Simulation summary

| Crystal | Symmetry | System | Theory | Remark | Result | observed |
|---|---|---|---|---|---|---|
| Co2Si | P-62m | at 5 GPa | DFT-r2SCAN | doubtful | V/N 10.8 Å3/atom | Co2Si (Pnma) at ambient pressure: volume 10.89 Å³/atom (diffraction) |
| WSe2 | - | sheet | DFT-PBEsol | - | hole effective mass (harmonic mean over directions) 0.436 m0 | - |
| VMnN | No. 109 | ε_[100] = +4.5%, uniaxial | DFT-PBE | doubtful | total magnetic moment per atom 0.35 μB per atom | - |
| AuCrS2 | No. 164 | - | PET-OMat-S (machine-learned potential) | without LO-TO splitting | highest-frequency Γ mode without LO–TO splitting 266 cm⁻¹ | - |
| CuHfTiBi3 | Pmm2 | - | DFT-PBEsol | - | longest center-to-vertex distance in the Ti coordination polyhedron 3.026 angstrom | - |
| CaCO3 | Pnma | - | DFT-PBE | - | CBM effective mass 1.40 m0 | - |
| LaScTa2O8 | No. 82 | - | LAK | doubtful: it includes the strain energy of another functional's geometry | heat of formation -3.54 eV per atom | - |
| LaSnAlTiO6 | No. 216 | ε_[111] = +1%, uniaxial | DFT-PBE | doubtful: the cell's symmetry or starting geometry may have kept it from a lower structure | CBM effective mass 1.46 m0 | - |
| PbSi3C2Ge2 | P3m1 | at 15 GPa | DFT-r2SCAN | - | electronic density of states near the Fermi level (within about 0.2 eV) 0.181 states/eV per atom | - |
| cubic SrSnO3 | Pm-3m | - | DFT-PBEsol | - | V/N 13.4 Å3/atom | SrSnO3 (Pnma): volume 13.07 Å³/atom (diffraction) |
| CsCl-type TiRu | - | at 10 GPa | DFT-r2SCAN | - | V/N 13.9 Å3/atom | TiRu (Pm-3m) at ambient pressure: volume 14.47 Å³/atom (diffraction) |
| Pb2TiSnO6 | No. 123 | - | SevenNet-l3i5+D3(BJ) (machine-learned potential) | - | isotropic shear modulus μ (Hill approximation) 85.18 GPa; VRH Young's modulus 217.1 GPa; C11 280.3 GPa; C12 95.08 GPa; C13 100.5 GPa; C33 289.8 GPa | - |